First-principles data

formula  space group  case  theory  result  experimental value
tetragonal ordered PtIn1.5Ga0.5  P-4m2, No. 115  at 3 GPa  GGA-PBEsol  density of states within about 0.2 eV of the Fermi level 0.380 states/eV per atom  -
GeSi5N8  R-3m  -2% biaxial strain in the (0001) plane  GGA-PBEsol  strain normal to the (0001) plane 0.536 %  -
triclinic CaGe2O5  -  -  GGA-PBE  lattice constant a 5.520 Å; lattice constant b 5.594 Å; lattice constant c 6.985 Å; density 4.646 g/cm³; mean distance to the nearest neighbour 1.861 Å; shortest distance from O to its first shell of neighbours 1.774 Å  c = 6.862 Å (powder X-ray diffraction, on the paper's own axes); CaGe2O5 (phase not stated): density = 4.86 g/cm³
tetragonal CaFCl  P4/nmm, No. 129  -1.5% biaxial strain in the (001) plane  GGA-PBE  electron effective mass 0.72 m_e  -
Hf3ZrMoWN6  R3  -  GGA-PBEsol  volume 11.1 Å³/atom  -
Zn5Pb  R32  -  revPBE  density of states within about 0.2 eV of the Fermi level 0.251 states/eV per atom  -
gallium antimonide (GaSb)  -  -  r²SCAN  volume 28.8 Å³/atom  -
rhombohedral ordered HgS0.5Se0.5  R3m, No. 160  -  GGA-PBEsol  density 7.812 g/cm³; lattice constant a 4.250 Å; mean distance from the Hg site to its 4 nearest neighbours 2.606 Å  -